MoPt2-type VPt2 (space group Immm)
functional: PET-OMATPES (a learned potential that was trained on r²SCAN), at its own relaxed structure and not DFT's
formation energy per atom: -0.6 eV atom⁻¹
expt.: formation enthalpy -111.6 kJ/mol (direct synthesis calorimetry at 1473 K)

yttrium(III) chloride (space group C2/m)
functional: DFT (r2SCAN)
formation energy per atom: -2.6 eV atom⁻¹
expt.: formation enthalpy -1000 kJ/mol (monoclinic, 298 K)

bertrandite (Be4Si2O7(OH)2)
functional: DFT (r2SCAN)
bulk elastic modulus: 75 GPa
expt.: bulk modulus 70 GPa (bertrandite, single crystal, isothermal, static compression)

gadolinium hexaboride (space group Pm-3m)
functional: RPBE
local spin moment on Gd: 6.78 Bohr magnetons
expt.: ordered moment 6.9 μB (for Gd, neutron diffraction)

Cs2MgSn3Se8 (space group P212121)
functional: rVV10
formation energy per atom: -0.7 eV atom⁻¹

cobalt thiophosphate (space group C2/m)
functional: AM05
remark: it relaxed far from the starting structure
a-axis lattice constant: 5.724 Å
length of lattice vector b: 9.923 Å
lattice constant c: 9.942 Å
unit cell parameter beta: 107.52 °
expt.: a = 5.844, b = 10.127, c = 6.562 Å (monoclinic C2/m, diffraction, on the paper's own axes)

D019 Sc3In
functional: DFT (LDA)
V/N: 21 A^3/atom
expt.: volume 23.13 Å³/atom (diffraction)

hcp technetium (space group P63/mmc)
functional: vdW-DF2
aggregate shear modulus: 115 GPa
E_iso: 300 GPa
Poisson's ratio (polycrystalline average): 0.299
stiffness matrix element C11: 408 GPa
stiffness matrix element C12: 181 GPa
stiffness matrix element C13: 149 GPa
expt.: shear modulus 122 GPa (hcp, polycrystal, 298 K), Young's modulus 318 GPa (hcp, polycrystal, 298 K), Poisson's ratio 0.309 (hcp, polycrystal, 298 K)